Simulation summary

| crystal | symmetry | case | observed | functional | remark | result |
|---|---|---|---|---|---|---|
| Na2TeO4 | I4/mmm, no. 139 | - | Na2TeO4 (orthorhombic, Pbcn): density = 4.28 g/cm³ (measured density) | DFT (r2SCAN) | - | D_calc 4.386 g cm⁻³; mean NN distance 1.985 Å; lattice parameter along the a axis 3.875 Å; c 11.98 Å; mean Na-site bond distance (CN = 9) 2.674 Å |
| Fr6H2Br3Cl | Cm | - | - | DFT (r2SCAN) | - | D_calc 4.942 g cm⁻³; mean NN distance 3.494 Å; lattice parameter along the a axis 26.37 Å; lattice parameter b 5.016 Å; c 8.691 Å; conventional unit-cell parameter β 109.2 ° |
| K2Cs2OAt2 | I4/mmm, no. 139 | - | - | DFT (r2SCAN) | - | D_calc 4.364 g cm⁻³; mean NN distance 3.061 Å; lattice parameter along the a axis 5.581 Å; c 19.06 Å; mean K-site bond distance (CN = 2) 2.791 Å |
| CrC2 | P6/mmm, no. 191 | - | - | DFT (r2SCAN) | not the ground state | D_calc 5.235 g cm⁻³; mean NN distance 1.841 Å; lattice parameter along the a axis 2.563 Å; c 4.239 Å; mean C-site bond distance (CN = 3) 1.480 Å |
| GaLuRb2Br5Cl | P1, no. 1 | - | - | DFT (PBEsol) | - | D_calc 4.153 g cm⁻³; mean NN distance 2.835 Å; lattice parameter along the a axis 7.552 Å; lattice parameter b 7.697 Å; c 7.970 Å; mean interatomic distance between bromine and its 2 nearest neighbouring atoms 2.868 Å |
| NiTa3 | Pm-3n, no. 223 | - | - | DFT (r2SCAN) | - | D_calc 15.38 g cm⁻³; mean NN distance 2.607 Å; lattice parameter along the a axis 5.065 Å; mean Ni-site bond distance (CN = 12) 2.831 Å |
| InAl4NPAs3 | Cm, no. 8 | - | - | DFT (r2SCAN) | - | D_calc 3.996 g cm⁻³; mean NN distance 2.231 Å; lattice parameter along the a axis 12.74 Å; lattice parameter b 3.911 Å; c 9.435 Å; conventional unit-cell parameter β 119.4 ° |
| MgSnZn2Te4 | I-4 | - | - | DFT (r2SCAN) | - | D_calc 4.828 g cm⁻³; mean NN distance 2.731 Å; lattice parameter along the a axis 6.569 Å; c 12.50 Å; mean Mg-site bond distance (CN = 4) 2.828 Å |
| ErBa2PO6 | Fm-3m, no. 225 | +1.6% uniaxial strain along [110] | - | DFT (PBEsol) | - | D_calc 7.419 g cm⁻³; mean NN distance 2.010 Å; distance from barium to the closest atom in its first coordination shell 2.810 Å; longest Ba bond length in the first coordination shell 2.871 Å; ⟨ε⊥⟩ -0.405 % |
| ordered BeS0.5Se0.5 | P-4m2, no. 115 | - | - | DFT (r2SCAN) | - | D_calc 3.387 g cm⁻³; mean NN distance 2.155 Å; lattice parameter along the a axis 3.551 Å; c 5.017 Å; mean Be-site bond distance (CN = 4) 2.175 Å |
| GeC2N2S2 | P-1, no. 2 | - | - | r²SCAN+rVV10 | - | D_calc 2.357 g cm⁻³; mean NN distance 1.413 Å; lattice parameter b 5.561 Å; c 10.65 Å; mean Ge-site bond distance (CN = 2) 1.961 Å |
| GaPt2Zn | I4/mmm, no. 139 | - | - | DFT (r2SCAN) | - | D_calc 15.14 g cm⁻³; mean NN distance 2.691 Å; lattice parameter along the a axis 4.000 Å; c 7.200 Å; mean Zn-site bond distance (CN = 12) 2.737 Å |
| ZnRh2CaSr | Imm2, no. 44 | - | - | DFT (r2SCAN) | - | D_calc 6.242 g cm⁻³; mean NN distance 2.751 Å; lattice parameter along the a axis 4.122 Å; lattice parameter b 5.743 Å; c 8.965 Å; mean Rh-site bond distance (CN = 10) 2.924 Å |
| BaGa | Cmcm | - | - | DFT (PBEsol) | - | D_calc 5.229 g cm⁻³; mean NN distance 2.955 Å; lattice parameter along the a axis 5.222 Å; lattice parameter b 11.18 Å; c 4.506 Å; mean Ga-site bond distance (CN = 2) 2.537 Å |
| WZrGe2Si2 | P4mm, no. 99 | - | - | DFT (r2SCAN) | - | D_calc 8.411 g cm⁻³; mean NN distance 2.664 Å; lattice parameter along the a axis 3.293 Å; c 8.675 Å; mean Zr-site bond distance (CN = 10) 2.893 Å |
| Cd2ZnTe3 | Cmc2_1, no. 36 | - | - | DFT (r2SCAN) | - | D_calc 5.666 g cm⁻³; mean NN distance 2.712 Å; lattice parameter along the a axis 13.57 Å; lattice parameter b 7.838 Å; c 7.416 Å; mean interatomic distance between zinc and its 4 nearest neighbouring atoms 2.654 Å |
| ordered Pb2ZnS1.5Se1.5 | C2/m, no. 12 | - | - | hybrid DFT (HSE06) | - | D_calc 6.709 g cm⁻³; mean NN distance 2.601 Å; lattice parameter along the a axis 17.86 Å; lattice parameter b 4.168 Å; c 9.219 Å; conventional unit-cell parameter β 111.2 ° |
| Al6AgIrTi | P4mm, no. 99 | - | - | DFT (r2SCAN) | - | D_calc 5.126 g cm⁻³; mean NN distance 2.578 Å; lattice parameter along the a axis 4.294 Å; c 8.958 Å; mean Ag-site bond distance (CN = 10) 2.712 Å |
| Cu3SbTe4 | C2/m, no. 12 | - | - | DFT (r2SCAN) | - | D_calc 7.135 g cm⁻³; mean NN distance 2.699 Å; lattice parameter along the a axis 11.19 Å; lattice parameter b 8.106 Å; c 4.224 Å; conventional unit-cell parameter β 91.63 ° |
| ordered In0.6Ga0.4As0.8P0.2 | Cm, no. 8 | - | - | DFT (r2SCAN) | - | D_calc 5.300 g cm⁻³; mean NN distance 2.492 Å; lattice parameter along the a axis 21.64 Å; lattice parameter b 4.149 Å; c 5.909 Å; conventional unit-cell parameter β 105.8 ° |
| InGaBAlAs4 | Pm | - | - | DFT (r2SCAN) | - | D_calc 4.986 g cm⁻³; mean NN distance 2.300 Å; lattice parameter along the a axis 6.830 Å; lattice parameter b 3.922 Å; c 6.909 Å; conventional unit-cell parameter β 110.0 ° |
| MgBe3S2Te2 | Amm2 | - | - | DFT (r2SCAN) | - | D_calc 3.761 g cm⁻³; mean NN distance 2.278 Å; lattice parameter along the a axis 3.823 Å; lattice parameter b 7.892 Å; c 10.85 Å; mean Be-site bond distance (CN = 4) 2.328 Å |
| ordered TiSSe0.5Te0.5 | P3m1, no. 156 | - | - | r²SCAN+rVV10 | - | D_calc 4.647 g cm⁻³; mean NN distance 2.520 Å; lattice parameter along the a axis 3.518 Å; c 12.21 Å; mean Ti-site bond distance (CN = 6) 2.542 Å |
| Be2MgP2 | P-3m1, no. 164 | - | a = 3.65, c = 6.222 Å (Guinier X-ray powder diffraction) | hybrid DFT (HSE06) | - | D_calc 2.450 g cm⁻³; mean NN distance 2.292 Å; lattice parameter along the a axis 3.631 Å; c 6.191 Å; mean P-site bond distance (CN = 4) 2.204 Å |